DFT (PBEsol) predicts that Al3In3P4As2 (P3m1, No. 156) has a formation enthalpy of -0.33 eV per atom. DFT-LDA predicts that cubic BaTiO3 has a mean atomic volume of 12.2 Å3/atom. In experiments on BaTiO3 (Pm-3m), the volume is 12.89 Å³/atom (diffraction). QSGW predicts that Li2ZrF6 (P-31m) has a computed direct band gap of 13.25 eV. r2SCAN meta-GGA gives B5N4Sb (I-4, No. 82) an effective mass of electrons of 0.36 m_0. r2SCAN meta-GGA predicts that intermetallic Fe2Ni3Cu (P4/mmm, No. 123) (remark: without LO-TO splitting) has an ω_max(Γ) of 298 1/cm. DFT (PBEsol) gives scheelite-type CaMoO4 (I4_1/a, No. 88) an elastic constant C44 of 33.00 GPa, a Poisson's ratio (Voigt–Reuss–Hill average) of 0.306, an aggregate compressional wave velocity V_P of 5.498 km s⁻¹, a transverse acoustic velocity v_T in polycrystalline form of 2.905 km s⁻¹ and a Debye temperature Θ_D from the average sound velocity of 413.4 K. As measured, it has a C44 of 36.8 GPa (powellite, single crystal, 298 K), a Poisson's ratio of 0.286 (tetragonal, single crystal, 298 K, Hill average of single-crystal constants, adiabatic, ultrasonic pulse), a longitudinal speed of sound of 5.634 km/s (293 K, Hill average from single-crystal elastic constants), a transverse speed of sound of 3.066 km/s (tetragonal, single crystal, 298 K, Hill average of single-crystal constants, adiabatic, ultrasonic pulse) and a Debye temperature of 432.8 K (298 K, from elastic constants, Hill average from single-crystal elastic constants, ultrasonic pulse). r2SCAN meta-GGA predicts that ZnCd4S2Se3 (R3m, No. 160) (-2% biaxial strain in the (0001) plane) has a min. optical phonon freq. at Γ (imag. as negative) of 23.67 1/cm. DFT (PBEsol) predicts that scandium indium aluminum nitride (ScInAl2N4) (P-4m2, No. 115) (at 10 GPa) has a mean atomic volume of 11.9 Å3/atom. r2SCAN meta-GGA gives LiAgCaPbBr6 (R3, No. 146) a mean atomic volume of 30.0 Å3/atom. r2SCAN meta-GGA gives beryllium zinc telluride (BeZn3Te4) (R3m, No. 160) (+2.25% shear strain between [1-100] and [0001]) a computed direct band gap of 2.105 eV. PET-OMAD-S (machine-learned potential) predicts that MgCd4SSe4 (Imm2, No. 44) has a formation enthalpy of -0.72 eV per atom. DFT (PBEsol) gives RuNiIr (I4mm) a direction-averaged ρλ of 4.731 10⁻¹⁶ Ω m², a ρ_0λ within the basal plane of 4.142 10⁻¹⁶ Ω m², a (ρλ)_c of 6.611 10⁻¹⁶ Ω m², a Poisson's ratio (Voigt–Reuss–Hill average) of 0.270, an aggregate compressional wave velocity V_P of 5.865 km s⁻¹ and a transverse acoustic velocity v_T in polycrystalline form of 3.295 km s⁻¹. DFT-LDA predicts that intermetallic LaNi3Cu2 (P6/mmm, No. 191) (-2.4% biaxial strain in the (0001) plane) has an electronic DOS in a window of about ±0.2 eV centered on the Fermi energy of 0.566 states/eV per atom. HSE06 hybrid DFT gives intermetallic RuRh (Pmmn, No. 59) (on the lattice of RuPt) an electronic DOS in a window of about ±0.2 eV centered on the Fermi energy of 0.873 states/eV per atom and a mean Fermi velocity ⟨v_F⟩ of 5.573 10⁵ m/s. PBEsol+SOC predicts that silver actinium lead selenide (AgAcPb2Se4) (I4/mmm, No. 139) (remark: doubtful: it includes the strain energy of another functional's geometry) has a formation enthalpy of -0.81 eV per atom. HISS predicts that Mg2Zn4TeSSe4 (C2/m, No. 12) (remark: doubtful) has a computed band-gap energy of 0.54 eV. DFT (PBEsol) predicts that β-PdCu (at 4 GPa) has a mean atomic volume of 12.7 Å3/atom. Experimentally, PdCu (Pm-3m) at ambient pressure has a volume of 13.34 Å³/atom (diffraction). DFT (PBEsol) predicts that cesium zirconium chloride (Cs2ZrCl6) (P-3m1, No. 164) (+0.5% uniaxial strain along [1-100]) has a min. optical phonon freq. at Γ (imag. as negative) of 40.79 1/cm. PBEsol+DMFT predicts that tantalum vanadium carbide (TaVC2) (P4/mmm, No. 123) has a largest long-lived d-shell local moment in the paramagnetic state of 0.243 Bohr magnetons, a maximum equal-time d-shell moment of 1.778 Bohr magnetons and a quasi-particle mass in units of the bare band mass of 1.220. CAM-B3LYP gives Rb2K2SeS (Pmn21) (+0.5% biaxial strain in the (010) plane) a computed band-gap energy of 5.69 eV. r2SCAN+SOC gives CdBe3SeTe3 (Amm2, No. 38) a mean atomic volume of 24.1 Å3/atom. DFT (PBEsol) predicts that ordered CdSe0.125Te0.875 (P-4m2, No. 115) (remark: doubtful) has a mean phonon thermal conductivity κ_ph at a temperature of 300 K of 4.513 W/(m·K), a phonon thermal conductivity perpendicular to the c-axis at 300 K of 4.500 W/(m·K), a c-axis component of the lattice thermal conductivity tensor at 300 K of 4.538 W/(m·K) and a directionally averaged lattice thermal conductivity at 300 K without isotope scattering of 4.566 W/(m·K). PET-MAD-S 1.6 (machine-learned potential) predicts that intermetallic YRuIn5 (P4/mmm, No. 123) has a formation enthalpy of -0.42 eV per atom. r2SCAN+D3(BJ)-ATM gives MgBe2ZnSe2S2 (P2) a formation enthalpy of -1.11 eV per atom.